DFT results

Within DFT (PBEsol), VB [Fm-3m] is found to have an elastic constant C<sub>44</sub> of 104.3 GPa, a ν<sub>VRH</sub> of 0.247, a longitudinal wave velocity of the polycrystalline aggregate of 9.153 km s⁻¹, a transverse acoustic velocity v<sub>T</sub> in polycrystalline form of 5.305 km s⁻¹ and a Debye temperature from elastic constants of 826.2 K.

4H-germanium [P6<sub>3</sub>/mmc, No. 194] (starting from the P63/mmc structure) was studied in DFT (PBE), where its elastic constant C<sub>44</sub> equals 36.37 GPa, its ν<sub>VRH</sub> equals 0.216, its H<sub>V</sub> (empirical estimate) equals 6.378 GPa, its longitudinal wave velocity of the polycrystalline aggregate equals 4.814 km s⁻¹, its transverse acoustic velocity v<sub>T</sub> in polycrystalline form equals 2.898 km s⁻¹ and its Debye temperature from elastic constants equals 330.9 K. In experiments on Ge (Fd-3m), the Knoop hardness is 7.65 GPa, the longitudinal speed of sound is 5.41 km/s, the transverse speed of sound is 3.1 km/s (293 K) and the Debye temperature is 373 K (compiled low-temperature limit). In experiments on Ge (diamond, Fd-3m), the Poisson's ratio is 0.26 (300 K).

Ge1 Hf2 O8 Si1 [I-4, No. 82] was studied in SevenNet-l3i5 (machine-learned potential), where its elastic constant C<sub>44</sub> equals 72.48 GPa, its ν<sub>VRH</sub> equals 0.324, its longitudinal wave velocity of the polycrystalline aggregate equals 6.603 km s⁻¹, its transverse acoustic velocity v<sub>T</sub> in polycrystalline form equals 3.371 km s⁻¹ and its Debye temperature from elastic constants equals 518.1 K.

Cd1 Hg1 S1 Se1 [P3m1, No. 156] was studied in Stillinger-Weber (force field), where its elastic constant C<sub>44</sub> equals 25.11 GPa, its ν<sub>VRH</sub> equals 0.297, its longitudinal wave velocity of the polycrystalline aggregate equals 3.801 km s⁻¹, its transverse acoustic velocity v<sub>T</sub> in polycrystalline form equals 2.042 km s⁻¹ and its Debye temperature from elastic constants equals 228.1 K.

NiSb<sub>2</sub>O<sub>6</sub> (nickel(II) antimonate) [P-31m, No. 162] (lattice fixed to that of NiAs<sub>2</sub>O<sub>6</sub>) was studied in DFT (PBEsol), where its elastic constant C<sub>44</sub> equals 110.0 GPa, its max. atomic spin moment m<sub>s</sub> equals 1.558 μB, its ν<sub>VRH</sub> equals 0.361, its longitudinal wave velocity of the polycrystalline aggregate equals 7.603 km s⁻¹, its transverse acoustic velocity v<sub>T</sub> in polycrystalline form equals 3.541 km s⁻¹ and its Debye temperature from elastic constants equals 556.1 K. Experimentally, unstrained NiSb2O6 (P42/mnm) has an ordered moment of 1.6 μB (for Ni, 1.5 K, neutron powder diffraction).

CsCl-type MgY was studied in DFT-LDA, where its elastic constant C<sub>44</sub> equals 44.92 GPa, its ν<sub>VRH</sub> equals 0.274, its longitudinal wave velocity of the polycrystalline aggregate equals 4.653 km s⁻¹, its transverse acoustic velocity v<sub>T</sub> in polycrystalline form equals 2.597 km s⁻¹ and its Debye temperature from elastic constants equals 292.6 K. As measured, it has a C44 of 39 GPa.

ordered CaCl<sub>1.5</sub>Br<sub>0.5</sub> [P3m1, No. 156] was studied in PET-MAD-S 1.6+D3(BJ) (machine-learned potential), where its elastic constant C<sub>44</sub> equals 5.76 GPa.

Within PET-OMAD-S (machine-learned potential), Cs5NaSe3 [P-62m] is found to have an elastic constant C<sub>44</sub> of 1.05 GPa and a ν<sub>VRH</sub> of 0.383.

Au (gold) was studied in RPBE, where its elastic constant C<sub>44</sub> equals 22.78 GPa, its ν<sub>VRH</sub> equals 0.436, its longitudinal wave velocity of the polycrystalline aggregate equals 2.845 km s⁻¹, its transverse acoustic velocity v<sub>T</sub> in polycrystalline form equals 0.959 km s⁻¹ and its Debye temperature from elastic constants equals 122.9 K. In experiments on it, the C44 is 42.4 GPa (fcc, single crystal, 300 K), the Poisson's ratio is 0.44 (annealed), the longitudinal speed of sound is 3240 m/s (293 K, hard-drawn), the transverse speed of sound is 1200 m/s (293 K, hard drawn) and the Debye temperature is 170 K (3-layer polytype, calorimetric, Debye curve fitted where Cm = half of 3R).

Within PET-MAD-S 1.6 (machine-learned potential), ordered Ta<sub>0.5</sub>Nb<sub>0.5</sub>C [P-6, No. 174] is found to have an elastic constant C<sub>44</sub> of 151.7 GPa, a ν<sub>VRH</sub> of 0.270, a longitudinal wave velocity of the polycrystalline aggregate of 6.705 km s⁻¹, a transverse acoustic velocity v<sub>T</sub> in polycrystalline form of 3.761 km s⁻¹ and a Debye temperature from elastic constants of 541.1 K.

C1 Hf3 N4 Zr2 [R3m, No. 160] was studied in MACE-MPA-0 (machine-learned potential), where its elastic constant C<sub>44</sub> equals 164.4 GPa, its ν<sub>VRH</sub> equals 0.260, its longitudinal wave velocity of the polycrystalline aggregate equals 6.534 km s⁻¹, its transverse acoustic velocity v<sub>T</sub> in polycrystalline form equals 3.723 km s⁻¹ and its Debye temperature from elastic constants equals 537.8 K.

Within SevenNet-0 (machine-learned potential), Al5 Cu1 Ni3 Ru1 [P4mm, No. 99] is found to have an elastic constant C<sub>44</sub> of 45.95 GPa, a ν<sub>VRH</sub> of 0.402, a longitudinal wave velocity of the polycrystalline aggregate of 5.551 km s⁻¹, a transverse acoustic velocity v<sub>T</sub> in polycrystalline form of 2.245 km s⁻¹ and a Debye temperature from elastic constants of 324.3 K.

Within r2SCAN meta-GGA, HfN (hafnium(III) nitride) [Fm-3m, No. 225] (lattice fixed to that of TiN) is found to have an elastic constant C<sub>44</sub> of 151.9 GPa, a ν<sub>VRH</sub> of 0.308, a longitudinal wave velocity of the polycrystalline aggregate of 7.573 km s⁻¹, a transverse acoustic velocity v<sub>T</sub> in polycrystalline form of 3.990 km s⁻¹ and a Debye temperature from elastic constants of 626.5 K. Experiment gives unstrained HfN (B1, Fm-3m) a Debye temperature of 421 K (calorimetric, computed per mole of metal atoms only, low-temperature specific heat). Experiment gives unstrained HfN (cubic, Fm-3m) a Poisson's ratio of 0.25.

Within Stillinger-Weber (force field), Cd6SSe2Te3 [P3m1] is found to have an elastic constant C<sub>44</sub> of 23.45 GPa.

GeH (germanium monohydride) [P-3m1, No. 164] (lattice fixed to that of SiH) was studied in rev-vdW-DF2, where its elastic constant C<sub>44</sub> equals 9.50 GPa.

Within PET-MAD-S 1.6 (machine-learned potential), As3 Sc2 Y1 [P4/mmm, No. 123] is found to have an elastic constant C<sub>44</sub> of 51.72 GPa, a ν<sub>VRH</sub> of 0.213, a longitudinal wave velocity of the polycrystalline aggregate of 5.703 km s⁻¹, a transverse acoustic velocity v<sub>T</sub> in polycrystalline form of 3.442 km s⁻¹ and a Debye temperature from elastic constants of 404.1 K.